formula, space group, case, functional, remark, highest Γ-point phonon frequency [cm⁻¹], experiment
Hf2GeSiO8, C2/m, -, PET-MAD-S 1.6 (machine-learned potential), without LO-TO splitting, 857, -
CaSeO4, I41/a, -, r2SCAN, without LO-TO splitting, 865, -
ordered Ge0.875Sn0.125, P3m1, -, PBE, without LO-TO splitting, 270, "Ge0.875Sn0.125 (alloy, diamond cubic, biaxially strained, Fd-3m): highest zone-centre phonon = 295 cm⁻¹ (film, 125 K, Raman spectroscopy)"
Li2AuP, P63/mmc, -, MACE-MPA-0 (machine-learned potential), without LO-TO splitting, 387, -
ordered Sc0.5In0.5N, P-6m2, -, PET-OMat-S (machine-learned potential), without LO-TO splitting, 529, -
ReWO6, P4/mmm, -, PET-OMat-S (machine-learned potential), without LO-TO splitting, 884, -
Zr2Mo2C3Si, P63mc, -, PBEsol, without LO-TO splitting, 649, -
SnInAgAu2, P-6m2, -, MACE-MPA-0 (machine-learned potential), without LO-TO splitting, 135, -
Ni2Ge3, P-3m1, -, PBE, without LO-TO splitting, 193, -
Ru2Cu, Fm-3m, -, PET-OMat-S (machine-learned potential), without LO-TO splitting, 291, -
YSiGeNbO8, I-4m2, -, MACE-MPA-0 (machine-learned potential), without LO-TO splitting, 981, -
Nb2TiN3, C2/m, -, PBEsol, without LO-TO splitting, 617, -
Hf4S5Te3, Cm, -, PET-OMat-S (machine-learned potential), without LO-TO splitting, 307, -
HfZrSr2O6, P4mm, -, MACE-MPA-0 (machine-learned potential), without LO-TO splitting, 779, -
TaZrN2, P-6m2, -, PET-MAD-S 1.6 (machine-learned potential), without LO-TO splitting, 695, -
Zn3As2, P4_2/nmc, using the Zn3P2 cell parameters, PBE, without LO-TO splitting, 260, "Zn3As2 (P42/nmc): highest zone-centre phonon = 254.5 cm⁻¹ (nanostructure, film, 12 K, micro-Raman)"
HfSi2O6, C2, -, PBEsol, without LO-TO splitting, 1081, -
rutile HfO2, -, "(001) biaxial strain, ε = -1.5%", LDA, without LO-TO splitting, 852, "unstrained HfO2 (monoclinic, P21/c): highest zone-centre phonon = 774 cm⁻¹ (highest Raman-active mode, Raman spectroscopy)"
Li2NiAs2, Cmcm, -, PET-OMat-S (machine-learned potential), without LO-TO splitting, 352, -
CrC, P-6m2, using the WC cell parameters, MACE-MPA-0 (machine-learned potential), without LO-TO splitting, 242, -
Bi3V3N8, Pm, -, PBE, without LO-TO splitting, 912, -
ordered Ta0.5Nb0.5, Cmmm, -, PET-OMAD-S (machine-learned potential), without LO-TO splitting, 169, -
SnO, -, "sheet, -1.6% biaxial strain in its plane", PBE+D3, without LO-TO splitting, 545, -
Pb2NCl, P-4m2, -, LDA, without LO-TO splitting, 402, -